First-principles data

Fe2Al (P-3m1) was studied in DFT (LDA), where its mean density of states in a window of roughly ±0.4 eV centred on EF equals 0.629 states/eV per atom, its spin polarisation in the vicinity of the Fermi level equals -14.49 % and its maximum site-projected spin moment equals 2.154 μ_B. InB3As4 (No. 160) (external pressure of 10 GPa) was studied in r2SCAN+SOC, where its atomic volume equals 15 A^3/atom. Within DFT (PBEsol), ZrZnGe2 (No. 129) is found to have a c44 of 75.31 GPa, a Poisson's ratio from the Hill-averaged bulk and shear moduli of 0.248, a polycrystalline longitudinal sound velocity of 5.312 km s⁻¹, a transverse acoustic velocity vT in polycrystalline form of 3.074 km s⁻¹ and a Debye characteristic temperature from elastic data of 397.2 K. Within rVV10, Ti2ZrS3Se3 (No. 156) (external pressure of 2 GPa) is found to have a mean density of states in a window of roughly ±0.2 eV centred on EF of 0.258 states/eV per atom. Sc5Y3N8 (No. 166) was studied in DFT (r2SCAN), where its density ρ equals 4.975 g/cm^3, its average nearest-neighbor distance equals 2.309 Å, its unit-cell parameter a equals 3.290 Å, its unit-cell parameter c equals 64.46 Å and its average distance from the Y site to its 6 nearest neighbors equals 2.386 Å. Within hybrid DFT (HSE06), TiAg (No. 51) ((010) biaxial strain, ε = -2.4%) is found to have an atomic volume of 17 A^3/atom. Experiment gives unstrained TiAg (P4/mmm) a volume of 17.17 Å³/atom (diffraction). Within r2SCAN+D3(BJ), K2YBiS4 (No. 10) (+0.75% [100] uniaxial strain) is found to have a calculated VBM–CBM gap of 2.5 eV. BeHgZn2S4 (No. 160) was studied in PET-OMAD-S+D3(BJ) (machine-learned potential), where its bulk modulus B0 equals 78 GPa. Within DFT (r2SCAN), TlGa3Al2P6 (No. 156) is found to have a direction-averaged hole mass mh (harmonic mean) of 0.326 m0. Within SevenNet-l3i5+D3(BJ) (machine-learned potential), BiTeF (No. 186) is found to have a formation energy of -1.1 eV per atom. Within DFT (PBEsol), In4NP2As (No. 115) is found to have a c44 of 39.52 GPa, a Poisson's ratio from the Hill-averaged bulk and shear moduli of 0.318, a calculated Vickers hardness (empirical relation) of 4.657 GPa, a polycrystalline longitudinal sound velocity of 4.590 km s⁻¹, a transverse acoustic velocity vT in polycrystalline form of 2.371 km s⁻¹ and a Debye characteristic temperature from elastic data of 277.6 K. Within DFT (r2SCAN), NbRuIrCu (No. 47) is found to have an electron-phonon interaction constant lambda of 0.430 and a conduction-electron mean free path at 300 K of 4.547 nm.